First-principles data

Compound, Symmetry, Case, Functional, Remark, Result, observed
Sr4O2TeSe, Amm2, -, r2SCAN, -, median energy of optical transitions 6.090 eV, -
Cu2MnSiS3Se, Cm, -, PBEsol+SOC, -, largest atomic spin magnetic moment 4.176 μ_B; largest absolute orbital contribution to an atom's magnetic moment 0.005 μ_B, -
Ni2AuZn, P4/mmm, at 5 GPa, PBEsol, -, atomic volume 12.3 A^3/atom, -
K2LaSbTe3S, Pm, -, r2SCAN, -, calculated electronic band gap 1.66 eV, -
MnPd8, I4/mmm, spins alternating (110) planes, r2SCAN, doubtful, ΔE vs. FM start 52.20 meV per Mn atom, -
Ni2Ge3, C2/c, -, PBEsol, -, electronic density of states near the Fermi level (within about 0.2 eV) 0.364 states/eV per atom, -
YbBr2, P-3m1, -, HSE06+D3, doubtful: two programs disagree under rVV10; 4f levels left out, calculated electronic band gap 5.79 eV, -
EuMg2, P6/mmm, -, MACE-MPA-0 (machine-learned potential), doubtful: it relaxed to a cell whose proportions differ from the given one's by over 8%, atomic volume 29.9 A^3/atom, EuMg2 (P63/mmc): volume 30.40 Å³/atom (diffraction)